First-principles data

orthorhombic Al₈N₇As (space group Fmm2, no. 42) | r2SCAN | density ρ 3.493 g cm⁻³ | nearest-neighbor distance averaged over all atoms 1.922 angstrom | cell parameter a 6.422 angstrom | unit-cell parameter b 12.88 angstrom | c-axis length 8.938 angstrom | N-site bond length averaged over the 4 nearest neighbours 1.923 angstrom
orthorhombic B₅NPAs₃ (space group Imm2, no. 44) | HSE06 | density ρ 4.683 g cm⁻³ | nearest-neighbor distance averaged over all atoms 1.928 angstrom | cell parameter a 3.193 angstrom | unit-cell parameter b 3.193 angstrom | c-axis length 22.52 angstrom | average distance from the B site to the atoms in its nearest-neighbour shell 1.944 angstrom
NiS2O7 (space group P-1) | PBEsol | density ρ 3.025 g cm⁻³ | nearest-neighbor distance averaged over all atoms 1.527 angstrom | cell parameter a 4.820 angstrom | unit-cell parameter b 6.799 angstrom | c-axis length 8.140 angstrom | Ni-site bond length averaged over the 6 nearest neighbours 2.019 angstrom
trigonal Ge₂Cd₂SeTe₃ (space group P3m1, no. 156) | r2SCAN+rVV10 | density ρ 5.295 g cm⁻³ | nearest-neighbor distance averaged over all atoms 2.745 angstrom | cell parameter a 4.215 angstrom | c-axis length 16.95 angstrom | Cd-site bond length averaged over the 3 nearest neighbours 2.680 angstrom
Fe2N (space group P-3m1) | PBEsol | density ρ 7.552 g cm⁻³ | nearest-neighbor distance averaged over all atoms 1.907 angstrom | cell parameter a 2.779 angstrom | c-axis length 4.132 angstrom | smallest separation between any iron atom and another atom 1.907 angstrom; vs measured: c = 4.41 Å (electron diffraction); Fe2N (phase not stated): density = 7.08 g/cm³ (X-ray density)
monoclinic C₄H₁₀N₂Se₄ (space group P2₁/c, no. 14) | r2SCAN+D3(BJ) | density ρ 2.787 g cm⁻³ | nearest-neighbor distance averaged over all atoms 1.248 angstrom | cell parameter a 3.525 angstrom | unit-cell parameter b 10.18 angstrom | c-axis length 13.37 angstrom | angle between the a and c axes of the conventional cell 92.69 deg
orthorhombic Sc₃GaAlSb₅ (space group Imm2, no. 44) | r2SCAN | density ρ 4.196 g cm⁻³ | nearest-neighbor distance averaged over all atoms 2.756 angstrom | cell parameter a 4.465 angstrom | unit-cell parameter b 4.466 angstrom | c-axis length 33.35 angstrom | Sc-site bond length averaged over the 4 nearest neighbours 2.847 angstrom
cubic Rb₂HgF₆ (space group Fm3̄m, no. 225), ε_[001] = -1.6%, uniaxial | r2SCAN | density ρ 5.037 g cm⁻³ | nearest-neighbor distance averaged over all atoms 2.299 angstrom | shortest Hg–neighbor distance in the first coordination shell 2.061 angstrom | distance from mercury to the furthest atom in its first coordination sphere 2.110 angstrom | average transverse strain 0.938 %
PdAuAg2In6 (space group P2) | r2SCAN | density ρ 8.884 g cm⁻³ | nearest-neighbor distance averaged over all atoms 2.773 angstrom | cell parameter a 5.900 angstrom | unit-cell parameter b 6.159 angstrom | c-axis length 6.573 angstrom | angle between the a and c axes of the conventional cell 109.0 deg
orthorhombic WReTe₄ (space group Pmmn, no. 59) | rev-vdW-DF2 | density ρ 9.443 g cm⁻³ | nearest-neighbor distance averaged over all atoms 2.705 angstrom | cell parameter a 3.414 angstrom | unit-cell parameter b 14.56 angstrom | c-axis length 6.228 angstrom | W-site bond length averaged over the 10 nearest neighbours 2.949 angstrom
rhombohedral Mg₅Zn₂Se₃Te₄ (space group R3m, no. 160) | r2SCAN | density ρ 4.092 g cm⁻³ | nearest-neighbor distance averaged over all atoms 2.618 angstrom | cell parameter a 4.340 angstrom | c-axis length 74.61 angstrom | Mg-site bond length averaged over the 4 nearest neighbours 2.674 angstrom
monoclinic Cu₂Sn₂P₃Sb (space group C2, no. 5) | r2SCAN | density ρ 5.261 g cm⁻³ | nearest-neighbor distance averaged over all atoms 2.367 angstrom | cell parameter a 12.64 angstrom | unit-cell parameter b 5.660 angstrom | c-axis length 5.624 angstrom | angle between the a and c axes of the conventional cell 114.7 deg
tetragonal MoZrTi₂O₈ (space group P422, no. 89) | r2SCAN | density ρ 5.580 g cm⁻³ | nearest-neighbor distance averaged over all atoms 1.936 angstrom | cell parameter a 5.005 angstrom | c-axis length 4.881 angstrom | Mo-site bond length averaged over the 8 nearest neighbours 2.150 angstrom
monoclinic C₂H₄N₂Te₂ (space group P2₁/c, no. 14) | r2SCAN+D3(BJ) | density ρ 3.239 g cm⁻³ | nearest-neighbor distance averaged over all atoms 1.250 angstrom | cell parameter a 4.382 angstrom | unit-cell parameter b 8.926 angstrom | c-axis length 8.581 angstrom | angle between the a and c axes of the conventional cell 108.1 deg
trigonal Hg₂Mg₆S₇Se (space group P3m1, no. 156) | r2SCAN | density ρ 3.696 g cm⁻³ | nearest-neighbor distance averaged over all atoms 2.469 angstrom | cell parameter a 4.091 angstrom | c-axis length 26.36 angstrom | Mg-site bond length averaged over the 4 nearest neighbours 2.472 angstrom
orthorhombic Zn₅CdSiO₈ (space group Immm, no. 71) | HSE06 | density ρ 6.208 g cm⁻³ | nearest-neighbor distance averaged over all atoms 1.984 angstrom | cell parameter a 5.974 angstrom | unit-cell parameter b 6.187 angstrom | c-axis length 8.617 angstrom | Si-site bond length averaged over the 6 nearest neighbours 1.818 angstrom